DFT results

| formula | space group | system | method | remark | volume [Å³/atom] | lab value |
|---|---|---|---|---|---|---|
| tetragonal BeCN₂ | I4̄m2 | pressure: 5 GPa | r2SCAN | - | 9.1 | - |
| trigonal SnGe₅Se₅Te | P3m1 | - | PBEsol | - | 23.3 | - |
| Co9CuPd2 | Immm | - | HSE06 | doubtful: the cell isn't fully relaxed | 12.8 | - |
| monoclinic barium lanthanum oxide Ba₃LaO₄ | C2/m | - | PBEsol | - | 19.3 | - |
| rhombohedral intermetallic Ti₂V₂Ru | R3̄m | - | MACE-MPA-0 (machine-learned potential) | - | 14.7 | - |
| monoclinic In₅P₄Sb | Cm | - | PET-OMAD-S (machine-learned potential) | - | 27.0 | - |
| monoclinic MoSe₃ (molybdenum triselenide) | P2₁/c | - | HISS | - | 22.1 | - |
| cubic intermetallic Ta₃W₅ | Im3̄m | - | optB88-vdW | - | 16.7 | - |
| BSi2As | I-42d | - | HSE06 | - | 16.1 | - |
| trigonal Sn₇Ge₃Pb₂ | P3m1 | - | HSE06 | - | 33.0 | - |
| orthorhombic intermetallic Ti₂Pb | Cmcm | - | PET-MAD-S 1.6 (machine-learned potential) | doubtful: it relaxed to a cell whose proportions differ from the given one's by over 8% | 19.2 | - |
| orthorhombic B₂Se₃ (diboron triselenide) | Cmc2₁ | - | PBEsol | - | 16.8 | - |
| tetragonal Cs₂Sr₂PBi | P4mm | (100) biaxial strain, ε = +1.5% | SevenNet-l3i5 (machine-learned potential) | - | 47.1 | - |
| tetragonal intermetallic PtAg₂In | I4̄m2 | - | r2SCAN | - | 17.4 | - |
| tetragonal Na₂MnGeS₄ | I4̄ | - | PET-OMat-S (machine-learned potential) | - | 24.1 | - |
| orthorhombic cesium potassium gold arsenide CsKAuAs | Ama2 | - | PBEsol | - | 32.4 | - |
| tetragonal lithium gallium aluminum oxide Li₂GaAlO₄ | I4̄ | - | HSE06 | - | 10.4 | - |
| trigonal manganese bismuth oxide MnBi₂O₆ | P3̄1m | - | r2SCAN | not the ground state | 12.5 | - |
| rhombohedral AlB₃As₄ | R3m | - | PBEsol | - | 15.6 | - |
| Hg5SSe3Te | R3m | - | PET-MAD-S 1.6 (machine-learned potential) | - | 30.1 | - |
| La2C | P4/mmm | - | r2SCAN | - | 26.5 | - |
| rhombohedral manganese chromium tin oxide MnCr₂SnO₆ | R3 | - | HISS | - | 10.5 | - |
| MgZn4Se3Te2 | R3m | +1% biaxial strain in the (0001) plane | PET-OMat-S (machine-learned potential) | - | 27.2 | - |
| W3Pt6CoCu2 | Cmmm | - | EAM (force field) | - | 14.7 | - |
| monoclinic GaAl₅P₅As | Cm | (001) biaxial strain, ε = -2% | PBEsol | - | 20.2 | - |
| orthorhombic silver manganese zirconium selenide Ag₂MnZrSe₄ | Fmm2 | - | HISS | - | 27.5 | - |
| Bi3SbSe2Te4 | R3m | +1.5% uniaxial strain along [1-100] | PET-OMat-S+D3(BJ) (machine-learned potential) | - | 31.7 | - |
| CsMgN3O6 | R3 | - | PBEsol+D3(BJ) | - | 12.9 | - |
| rhombohedral tin hafnium oxide SnHfO₃ | R3m | initialized in the R3m phase | r2SCAN | - | 14.4 | - |
| Be2C3 | Pnnm | +1.2% uniaxial strain along [010] | PBEsol | - | 8.1 | - |
| Bi2Sb2S2TeSe3 | Cm | - | r2SCAN+D3(BJ) | - | 28.4 | - |
| hexagonal intermetallic TiAl₂ | P6₃/mmc | - | r2SCAN | - | 15.8 | TiAl2 (Cmmm): volume 16.09 Å³/atom (diffraction) |